Computed values

According to PET-OMat-S+D3(BJ) (machine-learned potential), trigonal ordered GaP0.5As0.5 (P3m1) ([11-20], [1-100] shear strain component = +1.5%) (remark: without LO-TO splitting) has a highest optical phonon frequency at Γ of 347 cm-1. According to PET-OMat-S (machine-learned potential), monoclinic ordered HgI0.25Cl1.75 (Pm) (remark: doubtful: it relaxed to a cell whose proportions differ from the given one's by over 8%; without LO-TO splitting) has a highest optical phonon frequency at Γ of 312 cm-1. At the PET-OMat-S (machine-learned potential) level, tetragonal Li3PS4 (I-42m) (uniaxially strained by +1% along [110]) (remark: without LO-TO splitting) shows a highest optical phonon frequency at Γ of 515 cm-1. At the MACE-MPA-0 (machine-learned potential) level, orthorhombic PbSi4C4Sn (Imm2) (remark: without LO-TO splitting) shows a highest optical phonon frequency at Γ of 717 cm-1. According to AM05, wurtzite AlN ((0001) plane strained biaxially by -2.4%) (remark: without LO-TO splitting) has a highest optical phonon frequency at Γ of 739 cm-1. Experimentally, AlN (F-43m) has a highest zone-centre phonon of 646 cm⁻¹ (film, infrared spectroscopic ellipsometry). According to MACE-MPA-0 (machine-learned potential), cubic ScYAl2O6 (Fm-3m) (remark: without LO-TO splitting) has a highest optical phonon frequency at Γ of 881 cm-1. According to PBE+D3, LuF3 (P-3m1) (remark: without LO-TO splitting) has a highest optical phonon frequency at Γ of 432 cm-1. As measured, LuF3 (Pnma) has a highest zone-centre phonon of 528 cm⁻¹ (295 K, polarized Raman). At the DFT-LDA level, rhombohedral GeTe (remark: without LO-TO splitting) shows a highest optical phonon frequency at Γ of 126 cm-1. In experiments on GeTe (R3m), the highest zone-centre phonon is 122 cm⁻¹ (rhombohedral, A1 mode, Raman). According to MACE-MPA-0 (machine-learned potential), tetragonal Ge2ZrTiO6 (I4mm) (remark: without LO-TO splitting) has a highest optical phonon frequency at Γ of 845 cm-1. According to PET-OMat-S+D3(BJ) (machine-learned potential), tetragonal ordered GaP0.8As0.2 (I-4) (remark: without LO-TO splitting) has a highest optical phonon frequency at Γ of 386 cm-1. According to AM05, cubic AgIn2 (Fm-3m) (remark: without LO-TO splitting) has a highest optical phonon frequency at Γ of 138 cm-1. According to PET-MAD-S 1.6 (machine-learned potential), rhombohedral TaNb6P7 (R-3m) (remark: without LO-TO splitting) has a highest optical phonon frequency at Γ of 426 cm-1. At the GGA-PBEsol level, L12 Ni3Si (keeping the Ni3Ge lattice) (remark: without LO-TO splitting) shows a highest optical phonon frequency at Γ of 296 cm-1. According to r2SCAN meta-GGA, GaBP2 (R3m) (-4.5% biaxial strain in the (0001) plane, other dimensions held) (remark: without LO-TO splitting) has a highest optical phonon frequency at Γ of 761 cm-1. At the PBE+D3(BJ) level, CdI2-type TiTe2 (keeping the ZrTe2 lattice) (remark: without LO-TO splitting) shows a highest optical phonon frequency at Γ of 246 cm-1. At the DFT-LDA level, tetragonal Pb2OTe (P-4m2) (remark: without LO-TO splitting) shows a highest optical phonon frequency at Γ of 148 cm-1. At the GGA-PBEsol level, trigonal CuZnO2 (P3m1) (remark: without LO-TO splitting) shows a highest optical phonon frequency at Γ of 485 cm-1. According to DFT-LDA, SiGe (Pmma) (+3% biaxial strain in the (010) plane, other dimensions held) (remark: without LO-TO splitting) has a highest optical phonon frequency at Γ of 448 cm-1. In the lab, Si0.5Ge0.5 (diamond-type random alloy, Fd-3m) shows a highest zone-centre phonon of 490 cm⁻¹ (film, 300 K, Raman scattering). At the GGA-PBE level, rhombohedral ordered Sc0.6In0.4N (R-3m) ((0001) plane strained biaxially by +0.75%) (remark: without LO-TO splitting) shows a highest optical phonon frequency at Γ of 595 cm-1. At the PET-OMat-S (machine-learned potential) level, trigonal Ga2AlP2As (P3m1) (remark: without LO-TO splitting) shows a highest optical phonon frequency at Γ of 423 cm-1. At the MACE-MPA-0 (machine-learned potential) level, GeSi11 (Pmm2) (remark: without LO-TO splitting) shows a highest optical phonon frequency at Γ of 418 cm-1. According to Stillinger-Weber (force field), CdHgSe2 (P3m1) (-3% biaxial strain in the (11-20) plane) (remark: without LO-TO splitting) has a highest optical phonon frequency at Γ of 258 cm-1. According to PET-MAD-S 1.6 (machine-learned potential), orthorhombic ordered Ge0.875Si0.125 (Pmm2) ((100) plane strained biaxially by +1.5%) (remark: without LO-TO splitting) has a highest optical phonon frequency at Γ of 374 cm-1. At the MACE-MPA-0 (machine-learned potential) level, tetragonal HfZrTi2Se8 (P422) (remark: without LO-TO splitting) shows a highest optical phonon frequency at Γ of 230 cm-1.